Calculated properties

At the r2SCAN meta-GGA level, MgSc<sub>2</sub>Si<sub>2</sub> [P4/mbm, No. 127] shows a ΔE<sub>f</sub> of -0.71 eV atom⁻¹.
According to r2SCAN meta-GGA, CoMnO<sub>4</sub> [I4<sub>1</sub>md, No. 109] has a ΔE<sub>f</sub> of -1.53 eV atom⁻¹.
At the r2SCAN+D3 level, I<sub>2</sub>O<sub>5</sub> [P-1, No. 2] shows a ΔE<sub>f</sub> of -0.22 eV atom⁻¹. When I2O5 (P21/c) is measured, the formation enthalpy is -158.07 kJ/mol, or -0.23404 eV/atom (298 K).
At the r2SCAN meta-GGA level, O<sub>6</sub>Ra<sub>2</sub>SrW [I4/m, No. 87] shows a ΔE<sub>f</sub> of -2.94 eV atom⁻¹.
According to r2SCAN+rVV10, TlTaSe3 [P63mc] has a ΔE<sub>f</sub> of -0.71 eV atom⁻¹.
According to r2SCAN+rVV10, NaO<sub>4</sub>Os<sub>2</sub> [P-1, No. 2] has a ΔE<sub>f</sub> of -1.07 eV atom⁻¹.
According to r2SCAN+U, CdNi3O6 [R3] has a ΔE<sub>f</sub> of -0.93 eV atom⁻¹.
At the r2SCAN+U level, MnNiO<sub>6</sub>Sr<sub>2</sub> [Fm-3m, No. 225] shows a ΔE<sub>f</sub> of -2.10 eV atom⁻¹.
At the r2SCAN meta-GGA level, Cs<sub>5</sub>Fe<sub>2</sub>P<sub>4</sub> [C2, No. 5] shows a ΔE<sub>f</sub> of -0.41 eV atom⁻¹.
At the r2SCAN+U level, MnGa2O4 [Imma] shows a ΔE<sub>f</sub> of -2.10 eV atom⁻¹.
At the r2SCAN meta-GGA level, pyrite-type PdSb<sub>2</sub> shows a ΔE<sub>f</sub> of -0.34 eV atom⁻¹.
According to DFT (PBE), HoRbSe<sub>2</sub> [R-3m, No. 166] has a ΔE<sub>f</sub> of -1.74 eV atom⁻¹.
According to r2SCAN+rVV10, As<sub>4</sub>K<sub>4</sub>SnSr<sub>2</sub> [P6<sub>3</sub>cm, No. 185] has a ΔE<sub>f</sub> of -0.86 eV atom⁻¹.
At the r2SCAN meta-GGA level, CoH<sub>5</sub>Hf<sub>2</sub> [I4cm, No. 108] shows a ΔE<sub>f</sub> of -0.38 eV atom⁻¹.
At the r2SCAN+U+rVV10 level, BrCl<sub>2</sub>KNi [P4/mmm, No. 123] shows a ΔE<sub>f</sub> of -1.36 eV atom⁻¹.
According to DFT (PBE), CsMgNdTe<sub>3</sub> [Cmcm, No. 63] has a ΔE<sub>f</sub> of -1.25 eV atom⁻¹.
At the r2SCAN meta-GGA level, F<sub>3</sub>LiTi [Pm-3m, No. 221] shows a ΔE<sub>f</sub> of -2.79 eV atom⁻¹.
At the r2SCAN+D4 level, GaI3 [P21/c] shows a ΔE<sub>f</sub> of -0.55 eV atom⁻¹. As measured, it has a formation enthalpy of -239 kJ/mol (at 298 K).
At the r2SCAN meta-GGA level, Ge<sub>4</sub>LiMn<sub>6</sub>Zn<sub>2</sub> [Amm2, No. 38] shows a ΔE<sub>f</sub> of -0.09 eV atom⁻¹.
According to HSEsol, Hf<sub>2</sub>Mg<sub>3</sub>O<sub>7</sub> [P-1, No. 2] has a ΔE<sub>f</sub> of -3.20 eV atom⁻¹.
According to r2SCAN+rVV10, ScSiTe<sub>3</sub> [R-3, No. 148] has a ΔE<sub>f</sub> of -0.80 eV atom⁻¹.
At the r2SCAN meta-GGA level, HfN<sub>2</sub>Zr [P6<sub>3</sub>/mmc, No. 194] (ISPIN = 1) shows a ΔE<sub>f</sub> of -1.91 eV atom⁻¹.
At the HSE06 hybrid DFT level, Cs2Cd3Se4 [Ibam] shows a ΔE<sub>f</sub> of -1.00 eV atom⁻¹.
At the r2SCAN+U level, Cl<sub>6</sub>CoPdTl<sub>2</sub> [Fm-3m, No. 225] shows a ΔE<sub>f</sub> of -0.96 eV atom⁻¹.